Computed values

When tetragonal MgMnGe (#129) (-0.75% uniaxial strain along [001]) is calculated with WC, the calculated band gap is 0.00 eV.
We ran RPBE on tetragonal BaPbTiSnO6 (#131) (-2.4% uniaxial strain along [001]) and found that its mean electron mass is 0.73 m_e.
When monoclinic ordered In0.5Ga0.25Al0.25Sb (#6) is calculated with PET-OMAD-S (machine-learned potential), the volume is 31.6 Å³/atom.
When tetragonal SrRuO3 (#140) (-2.4% biaxial strain in the (001) plane) is calculated with GGA-PBE, the largest spin moment on one atom is 1.270 μB and the mean in-plane stress, positive in tension is -6.974 GPa. As measured, unstrained SrRuO3 (Pnma) has an ordered moment of 1.4 μB (for Ru, neutron powder diffraction).
When rhombohedral In3Ga3AlSb7 (#160) (-3% uniaxial strain along [0001]) is calculated with LAK, the volume is 33.1 Å³/atom.
When 15R-ZnS (R3m) (-1.2% uniaxial strain along [11-20]) is calculated with GGA-PBEsol, the calculated band gap is 2.08 eV. Experimentally, unstrained ZnS (zincblende, F-43m) has a band gap of 3.8 eV (direct).
When hexagonal close-packed Ni is calculated with GGA-PBE, the net moment is 0.65 μB/atom. Experiment gives Ni (fcc, Fm-3m) a saturation moment per atom of 0.61 μB (0 K).
When orthorhombic Zr3CN2 (#71) is calculated with revTPSS, the density of states within about 0.2 eV of the Fermi level is 0.281 states/eV per atom.
We ran MACE-MPA-0 (machine-learned potential) on tetragonal Ba2PbSnO6 (#123) and found that its bulk modulus is 117 GPa.
We ran MACE-MPA-0 (machine-learned potential) on MgZnO2 (C2/m) and found that its volume is 9.9 Å³/atom.
We ran LDA on tetragonal ordered Sc0.5Ga0.5N (#123) and found that its shear modulus (Hill average) is 150.8 GPa, its Young's modulus (Hill average) is 369.3 GPa, its elastic constant C11 is 457.4 GPa, its elastic constant C12 is 82.15 GPa, its elastic constant C13 is 140.8 GPa and its elastic constant C33 is 371.5 GPa.
We ran GGA-PBE on InGaN2 (P-4m2) (+1% uniaxial strain along [100]) and found that its energy relative to the unstrained cell is 0.801 meV/atom and its uniaxial stress, positive in tension is 1.890 GPa.
We ran GGA-PBE on chalcopyrite CdSiAs2 (I-42d) (remark: without LO-TO splitting) and found that its top optical phonon is 368 cm-1.
We ran GGA-PBE on Zn2SSe (P-4m2) (+1.5% biaxial strain in the (110) plane, other dimensions held) and found that its static permittivity is 10.6.
We ran GGA-PBEsol on trigonal Mg3Hg3S5Se (#156) (on the lattice of Mg3Pb3S5Se) and found that its mean distance to the nearest neighbour is 2.744 Å and its mean distance from the Hg site to its 6 nearest neighbours is 2.850 Å.
We ran PET-MAD-S 1.6 (machine-learned potential) on rock-salt RbCl (#225) and found that its volume is 36.2 Å³/atom. In experiments on it, the volume is 35.60 Å³/atom (diffraction).